Task: estimate the MACE-MPA-0 (machine-learned potential) result for Mn4FeRu3Ni4Al4 (P-43m, No. 215).
Answer: longitudinal speed of sound in a polycrystal 6.063 km/s, transverse speed of sound in a polycrystal 3.129 km/s and elastic Debye temperature 447.0 K

In experiments on TiIrGe (Pnma), the Debye temperature is 399 K (polycrystal, calorimetric, T^3 term of low-temperature specific heat).
Q: What does HISS give for TiIrGe (P-6m2, No. 187)?
A: The longitudinal speed of sound in a polycrystal is 5.493 km/s, the transverse speed of sound in a polycrystal is 2.798 km/s and the elastic Debye temperature is 381.9 K.

Q: What does MACE-MPA-0 (machine-learned potential) give for Pb2CoPO6 (Fm-3m, No. 225)?
A: The longitudinal speed of sound in a polycrystal is 4.748 km/s, the transverse speed of sound in a polycrystal is 2.154 km/s and the elastic Debye temperature is 320.8 K.

Task: estimate the CHGNet 0.3.0 (machine-learned potential) result for Ba2MgMnO6 (Fm-3m, No. 225).
Answer: longitudinal speed of sound in a polycrystal 5.370 km/s, transverse speed of sound in a polycrystal 2.748 km/s and elastic Debye temperature 384.9 K

Task: estimate the SevenNet-l3i5 (machine-learned potential) result for Ca6In2O (Fm-3m).
Answer: longitudinal speed of sound in a polycrystal 4.046 km/s, transverse speed of sound in a polycrystal 2.314 km/s and elastic Debye temperature 253.9 K

Task: estimate the PBEsol result for FeCoPtAu5 (Pmm2, No. 25).
Answer: longitudinal speed of sound in a polycrystal 3.747 km/s, transverse speed of sound in a polycrystal 1.562 km/s and elastic Debye temperature 211.3 K

Q: What does PET-OMat-S (machine-learned potential) give for Cr3Pd (Pm-3n, No. 223) (fixed V3Pd cell)?
A: The longitudinal speed of sound in a polycrystal is 4.823 km/s, the transverse speed of sound in a polycrystal is 2.513 km/s and the elastic Debye temperature is 348.6 K.

Q: What does SevenNet-l3i5 (machine-learned potential) give for Ti3Pt (Pm-3n, No. 223)?
A: The longitudinal speed of sound in a polycrystal is 4.940 km/s, the transverse speed of sound in a polycrystal is 2.160 km/s and the elastic Debye temperature is 287.9 K.

Q: What does MACE-MPA-0 (machine-learned potential) give for MnRhCoSi (F-43m, No. 216)?
A: The longitudinal speed of sound in a polycrystal is 6.034 km/s, the transverse speed of sound in a polycrystal is 2.903 km/s and the elastic Debye temperature is 419.9 K.

Q: What does PBEsol give for LiMnBi (P4/nmm, No. 129) (remark: not the ground state)?
A: The longitudinal speed of sound in a polycrystal is 2.617 km/s, the transverse speed of sound in a polycrystal is 1.233 km/s and the elastic Debye temperature is 145.5 K.

Q: What does PET-OMat-S (machine-learned potential) give for rock-salt sodium hydride?
A: The longitudinal speed of sound in a polycrystal is 5.961 km/s, the transverse speed of sound in a polycrystal is 3.521 km/s and the elastic Debye temperature is 480.8 K.

Q: What does BEEF-vdW give for BaAu (Pm-3m, No. 221)?
A: The longitudinal speed of sound in a polycrystal is 2.424 km/s, the transverse speed of sound in a polycrystal is 1.289 km/s and the elastic Debye temperature is 133.1 K.

Task: estimate the PET-OMat-S (machine-learned potential) result for TiMoCo6 (Fm-3m, No. 225).
Answer: longitudinal speed of sound in a polycrystal 6.295 km/s, transverse speed of sound in a polycrystal 3.611 km/s and elastic Debye temperature 530.2 K

Q: What does vdW-DF2 give for WMo3 (Fm-3m) (at 5 GPa)?
A: The longitudinal speed of sound in a polycrystal is 5.934 km/s, the transverse speed of sound in a polycrystal is 3.173 km/s and the elastic Debye temperature is 414.1 K.

Task: estimate the PET-OMat-S (machine-learned potential) result for Ti5Ru3 (Im-3m, No. 229).
Answer: longitudinal speed of sound in a polycrystal 5.735 km/s, transverse speed of sound in a polycrystal 2.763 km/s and elastic Debye temperature 374.6 K

Q: What does PET-OMat-S (machine-learned potential) give for Be4FeSn (F-43m)?
A: The longitudinal speed of sound in a polycrystal is 6.960 km/s, the transverse speed of sound in a polycrystal is 4.126 km/s and the elastic Debye temperature is 630.0 K.

Task: estimate the PET-OMAD-S (machine-learned potential) result for ordered W0.0625Mo0.9375 (Pm-3m, No. 221).
Answer: longitudinal speed of sound in a polycrystal 5.938 km/s, transverse speed of sound in a polycrystal 2.932 km/s and elastic Debye temperature 394.2 K

Q: What does PET-MAD-S 1.6 (machine-learned potential) give for LaHg2Al (Fm-3m)?
A: The longitudinal speed of sound in a polycrystal is 2.895 km/s, the transverse speed of sound in a polycrystal is 0.943 km/s and the elastic Debye temperature is 110.7 K.

Q: What does LDA give for LaHg2Cd (Fm-3m, No. 225)?
A: The longitudinal speed of sound in a polycrystal is 3.016 km/s, the transverse speed of sound in a polycrystal is 1.348 km/s and the elastic Debye temperature is 157.6 K.

Task: estimate the PET-OMat-S (machine-learned potential) result for L12 Ni3Ge (Pm-3m).
Answer: longitudinal speed of sound in a polycrystal 5.809 km/s, transverse speed of sound in a polycrystal 3.106 km/s and elastic Debye temperature 459.5 K

Q: What does PBEsol give for VCuCd2 (P4/mmm, No. 123) (remark: not the ground state)?
A: The longitudinal speed of sound in a polycrystal is 4.187 km/s, the transverse speed of sound in a polycrystal is 2.176 km/s and the elastic Debye temperature is 285.2 K.

Q: What does r²SCAN give for TaCoNiTi (F-43m, No. 216)?
A: The longitudinal speed of sound in a polycrystal is 5.293 km/s, the transverse speed of sound in a polycrystal is 2.722 km/s and the elastic Debye temperature is 376.2 K.

Q: What does PET-OMat-S (machine-learned potential) give for Ba2FeH6 (Fm-3m)?
A: The longitudinal speed of sound in a polycrystal is 3.942 km/s, the transverse speed of sound in a polycrystal is 2.189 km/s and the elastic Debye temperature is 302.9 K.

Q: What does PET-OMat-S (machine-learned potential) give for Ni3Sb (Pm-3m, No. 221)?
A: The longitudinal speed of sound in a polycrystal is 5.119 km/s, the transverse speed of sound in a polycrystal is 2.569 km/s and the elastic Debye temperature is 365.9 K.

Q: What does r²SCAN give for In3Y4Fe2 (P2/m, No. 10)?
A: The longitudinal speed of sound in a polycrystal is 4.093 km/s, the transverse speed of sound in a polycrystal is 2.273 km/s and the elastic Debye temperature is 262.3 K.

Task: estimate the SOGGA result for IrPd3 (Pm-3m, No. 221) (fixed IrRh3 cell).
Answer: longitudinal speed of sound in a polycrystal 5.638 km/s, transverse speed of sound in a polycrystal 2.800 km/s and elastic Debye temperature 393.0 K

Q: What does PET-OMAD-S (machine-learned potential) give for BaSrAgBi (F-43m, No. 216)?
A: The longitudinal speed of sound in a polycrystal is 2.853 km/s, the transverse speed of sound in a polycrystal is 1.609 km/s and the elastic Debye temperature is 165.3 K.

Q: What does MACE-MPA-0 (machine-learned potential) give for L12 NbRu3 (Pm-3m)?
A: The longitudinal speed of sound in a polycrystal is 5.893 km/s, the transverse speed of sound in a polycrystal is 3.002 km/s and the elastic Debye temperature is 405.4 K.

Task: estimate the PET-OMat-S (machine-learned potential) result for MgHf3N (Pm-3m, No. 221).
Answer: longitudinal speed of sound in a polycrystal 4.696 km/s, transverse speed of sound in a polycrystal 2.610 km/s and elastic Debye temperature 331.4 K

Q: What does SevenNet-0 (machine-learned potential) give for Ag7Cu (Fm-3m, No. 225)?
A: The longitudinal speed of sound in a polycrystal is 3.439 km/s, the transverse speed of sound in a polycrystal is 1.310 km/s and the elastic Debye temperature is 170.8 K.

In experiments on Fe (Im-3m), the longitudinal speed of sound is 6 km/s (298 K, isotropic average from elastic moduli), the transverse speed of sound is 3230 m/s (from measured elastic properties) and the Debye temperature is 467 K (bulk Fe, approximate value).
Q: What does EAM (force field) give for bcc elemental iron (Im-3m, No. 229)?
A: The longitudinal speed of sound in a polycrystal is 5.892 km/s, the transverse speed of sound in a polycrystal is 3.194 km/s and the elastic Debye temperature is 466.5 K.

Task: estimate the PBEsol result for CuBSSe (Cc).
Answer: longitudinal speed of sound in a polycrystal 6.144 km/s, transverse speed of sound in a polycrystal 3.404 km/s and elastic Debye temperature 456.5 K